Simulation summary

| Crystal | Symmetry | System | Theory | Remark | Result | lab value |
|---|---|---|---|---|---|---|
| Mn3Fe | P4/mmm | - | DFT-r2SCAN | - | bulk modulus 111 GPa | - |
| Hf3Si2 (hafnium silicide) | P4/mbm | dilute Tl dopant | DFT-r2SCAN | - | heat of solution of Tl 1.55 eV; heat of solution of Tl at saturation 1.55 eV; change of volume by one atom of Tl 0.8 Å³; binding energy of Tl with a vacancy 1.23 eV | - |
| KSn(SO4)F | P-1 | - | DFT-HSE06 | - | computed band gap 4.80 eV | - |
| Sc8VN6 (scandium vanadium nitride) | R-3 | - | r2SCAN+rVV10 | - | volume 13.7 Å³/atom | - |
| MnFe4Ga | P-1 | - | DFT-r2SCAN | - | energy of formation -0.05 eV/atom | - |
| CeFeCo intermetallic | Imma | - | DFT-r2SCAN | - | largest atomic moment 2.61 μB; magnetisation 0.52 T; size of the spin polarisation at Fermi level 56 % | - |
| AsTeZr | P4/nmm | - | DFT-HSE06 | - | computed band gap 0.00 eV | - |
| La2CoGaO6 (lanthanum cobalt gallium oxide) | R-3 | (11-20) surface plane | r2SCAN+rVV10 | - | semilocal electron affinity 4.21 eV; semilocal ionisation energy 5.73 eV | - |
| ferrocolumbite (FeNb2O6) | - | - | DFT-HSE06 | - | volume 11.5 Å³/atom | volume 11.47 Å³/atom (diffraction) |
| BaCuGa intermetallic | P-6m2 | - | DFT-r2SCAN | - | density 5.59 g/cm³; energy above competing phases 111 meV/atom; cohesive energy 3.15 eV/atom; states at Fermi level 0.64 per eV per atom | - |
| Li2PdSb (lithium palladium antimonide) | F-43m | (110) surface plane | DFT-r2SCAN | on (110), with the saddle 0.53 eV below the gas | barrier to splitting gaseous H2O in r2SCAN 0.00 eV | - |
| AlCuSTe | Cc | (010) surface plane | r2SCAN+rVV10 | - | semilocal electron affinity 3.57 eV; semilocal ionisation energy 5.36 eV | - |
| chalcostibite CuS2Sb | - | - | r2SCAN+D4 | - | volume 20.6 Å³/atom | volume 20.70 Å³/atom (diffraction) |
| orthorhombic BiO4Ta | - | Co at an interstitial site (Co_i) | r2SCAN, against HSE06's band edges | - | defect's deepest level, from the nearer band edge 2.18 eV | - |
| defect chalcopyrite CdGa2S4 | - | - | DFT-r2SCAN | - | energy of formation -0.85 eV/atom | - |
| ABW-type AlO4RbSi | - | - | the study of doping limits (r2SCAN, against HSE06's band edges) | - | n-type doping limit below the conduction-band bottom 0.00 eV; p-type doping limit above the valence-band top 1.36 eV | - |
| Ag2ZrF7 (silver zirconium fluoride) | C2/c | - | r2SCAN+rVV10 | - | flatness of the equilibrium shape 1.29; share of the equilibrium shape on its main form of face 36 % | - |
| ordered Mg0.75Cd0.25S | P-43m | Ru substituting for Mg (Ru_Mg) | the study of a defect (r2SCAN, against HSE06's band edges) | - | defect's formation energy in mid-gap, under the growth that favours it 2.53 eV | - |
| BaAu3Ga2 intermetallic | Pnma | - | DFT-r2SCAN | - | net moment 0.00 μB/atom | - |
| La6Ir2Cu intermetallic | P-31m | (0001) surface plane | DFT-PBEsol | - | work function 3.15 eV | - |
| Ni4Si5 (nickel silicide) | P6_3/mmc | (20-29) surface plane, spin-unpolarized | DFT-r2SCAN | perhaps lowered by a distortion | surface energy 1.63 J/m2 | - |
| InGaTe3 | Cc | - | DFT-r2SCAN | - | bulk modulus 24 GPa | - |
| Ta3C2 (tantalum carbide) | P-3m1 | (01-17) surface plane | DFT-r2SCAN | - | adsorption energy of H by r2SCAN -1.321 eV | - |
| ordered Ga0.75Al0.25P | I-42m | Be at an interstitial site (Be_i) | the study of a defect (r2SCAN, against HSE06's band edges) | - | defect's formation energy in mid-gap, under the growth that favours it 2.41 eV; interstitial's formation energy in mid-gap, from its element 2.41 eV | - |
| SrCa3Ti4O12 (strontium calcium titanium oxide) | Pm | (001) surface plane | DFT-r2SCAN | - | surface energy 1.20 J/m2 | - |
| Ca7PbMo8O32 | I-4 | - | DFT-r2SCAN | - | density 4.63 g/cm³; energy above competing phases 4 meV/atom; cohesive energy 5.85 eV/atom | - |
| NbMo2B4 (niobium molybdenum boride) | Immm | - | DFT-r2SCAN | - | net moment 0.00 μB/atom | - |
| Zr10Al3Sb3 (zirconium aluminum antimonide) | P-62m | - | DFT-r2SCAN | - | mean energy of a set of vacancies 2.33 eV | - |
| SrPdAl6 intermetallic | P4/mmm | (111) surface plane | DFT-r2SCAN | - | work function 3.86 eV | - |
| Tm5Pt4 intermetallic | Pnma | - | DFT-r2SCAN | 4f moments left out | net moment 0.00 μB/atom | - |
| C18GeRh17V36 | P-6m2 | - | DFT-r2SCAN | - | density 7.85 g/cm³; energy above competing phases 21 meV/atom; cohesive energy 6.13 eV/atom; states at Fermi level 0.74 per eV per atom | - |
| LaTiN2 (lanthanum titanium nitride) | Pmmn | (001) surface plane | DFT-r2SCAN | - | adsorption energy of H by r2SCAN -0.80 eV; adsorption energy of OH by r2SCAN -2.284 eV; adsorption energy of H less that of OH by r2SCAN 1.49 eV | - |